We ran r2SCAN on trigonal Ni2 Si1 W1 in #156 and found that its largest atomic moment is 0.38 μB, its magnetisation is 0.13 T, its size of the spin polarisation at Fermi level is 20 % and its lead of parallel spins over the best other order is 1 meV per magnetic atom.
When rhombohedral Fe2 Mg3 Ni1 O8 in #166 is calculated with r2SCAN+U, the largest atomic moment is 3.70 μB, the magnetisation is 0.00 T and the lead of parallel spins over the best other order is -18 meV per magnetic atom.
We ran r2SCAN on CaCr3O4 in Pm-3n and found that its largest atomic moment is 2.73 μB, its magnetisation is 0.00 T and its lead of parallel spins over the best other order is -313.7 meV per magnetic atom.
When Mn2CuBe3 in P63/mmc is calculated with r2SCAN, the largest atomic moment is 3.30 μB, the magnetisation is 0.00 T, the size of the spin polarisation at Fermi level is 0.0 % and the lead of parallel spins over the best other order is -145 meV per magnetic atom.
When tetragonal Br1 Fe1 O3 Sr2 in #129 is calculated with r2SCAN+U, the largest atomic moment is 3.77 μB, the magnetisation is 0.00 T and the lead of parallel spins over the best other order is -183 meV per magnetic atom.
We ran r2SCAN+U on triclinic Ca1 Mn1 Ni1 O5 in #2 and found that its largest atomic moment is 2.54 μB, its magnetisation is 0.00 T and its lead of parallel spins over the best other order is -2 meV per magnetic atom.
We ran r2SCAN+U on monoclinic Cr1 Fe4 Li1 O8 in #12 and found that its largest atomic moment is 3.95 μB, its magnetisation is 0.24 T and its lead of parallel spins over the best other order is -225 meV per magnetic atom. Experimentally, Li0.5Fe2Cr0.5O4 (alloy, spinel) has a saturation moment per atom of 0.231 μB (0 K).
When trigonal Mo1 O6 Ta1 Ti1 in #162 is calculated with r2SCAN+U, the largest atomic moment is 1.60 μB and the magnetisation is 0.00 T.
When rhombohedral Cu1 Fe1 La2 O6 in #148 is calculated with r2SCAN+U, the largest atomic moment is 3.76 μB and the magnetisation is 0.30 T.
We ran r2SCAN on Ba3CdOs2O9 in P-3m1 and found that its largest atomic moment is 1.15 μB, its magnetisation is 0.00 T and its lead of parallel spins over the best other order is -441 meV per magnetic atom.
When tetragonal Cr1 O6 Pu1 in #84 is calculated with r2SCAN+U (remark: the magnetic order is undecided), the largest atomic moment is 1.60 μB, the magnetisation is 0.16 T and the lead of parallel spins over the best other order is 0.0 meV per magnetic atom.
When FeAlO2(OH)2 in Fdd2 is calculated with r2SCAN, the largest atomic moment is 3.80 μB, the magnetisation is 0.00 T and the lead of parallel spins over the best other order is -200 meV per magnetic atom.
We ran r2SCAN on rhombohedral B1 Cl1 Eu2 N2 in #166 (remark: the magnetic order is undecided) and found that its largest atomic moment is 6.69 μB, its magnetisation is 1.38 T, its size of the spin polarisation at Fermi level is 100 % and its lead of parallel spins over the best other order is 0.0 meV per magnetic atom.
When inverse spinel Co$_{2}$TiO$_{4}$ in #74 is calculated with PBE, the largest atomic moment is 2.22 μB, the magnetisation is 0.03 T, the size of the spin polarisation at Fermi level is 20 % and the lead of parallel spins over the best other order is -67 meV per magnetic atom. In the lab, Co2TiO4 (alloy, Fd-3m) shows an ordered moment of 2.11 μB (for Co, 1.6 K, neutron powder diffraction).
We ran r2SCAN+U on Rb10Li4Fe5O20 in Cmc21 (remark: the magnetic order is undecided) and found that its largest atomic moment is 2.34 μB and its magnetisation is 0.25 T.
When orthorhombic Co2 Cu1 S4 V1 in #35 is calculated with r2SCAN, the largest atomic moment is 1.72 μB, the magnetisation is 0.00 T and the lead of parallel spins over the best other order is -18 meV per magnetic atom.